Crystal & Space group & Theory & Remark & Result & measured \\
\hline
kamiokite (Fe2Mo3O8) & - & optB88-vdW & - & formation energy -1.88 eV/atom & - \\
wolframite indium orthotantalate & No. 13 & rVV10 & - & lattice constant a 4.893 Å; lattice constant b 5.890 Å; lattice constant c 5.245 Å; cell angle β 91.24 degrees & a = 4.832 Å (powder XRD, on the paper's own axes) \\
rutile germanium(IV) oxide & No. 136 & SCAN & - & formation energy -1.80 eV/atom & formation enthalpy -580.1 kJ/mol (298.15 K) \\
YNiAl2 & No. 63 & BLYP & - & volume 18.5 Å³/atom & - \\
rock-salt BaSe & Fm-3m & r2SCAN+rVV10 & - & volume 36.1 Å³/atom & volume 35.94 Å³/atom (diffraction) \\
Mo2N (dimolybdenum nitride) & No. 141 & r²SCAN & - & magnetic moment 0.00 μB/atom & - \\
tetragonal pentavanadium trisilicide & - & optB88-vdW & - & lattice constant a 9.399 Å; lattice constant c 4.729 Å & a = 9.41, c = 4.747 Å (W5Si3 type) \\
alpha-trimagnesium dibismuthide & No. 164 & B3LYP & from a calculation that gave no moduli & elastic constant C11 64.0 GPa; elastic constant C12 32.0 GPa; elastic constant C13 16.2 GPa; elastic constant C33 70.6 GPa; elastic constant C44 5.3 GPa; elastic constant C66 16.0 GPa & - \\
C15 LaPt2 & Fd-3m & DFT-LDA & - & lattice constant a 7.695 Å & a = 7.781 Å (diffraction) \\
alpha-manganese(II) molybdate & No. 12 & BEEF-vdW, with its ensemble's spread & - & formation energy -1.94 eV/atom & formation enthalpy -1190 kJ/mol, or -2.06 eV/atom (298 K, thermochemical tables) \\
rhombohedral tetraboron carbide & No. 166 & RPBE & - & bulk modulus 218 GPa & bulk modulus 243 GPa (rhombohedral boron carbide, single crystal, single-crystal synchrotron XRD in diamond anvil cell to 74 GPa) \\
Zr2SnC MAX phase & P63/mmc & rVV10 & - & formation energy -0.74 eV/atom & - \\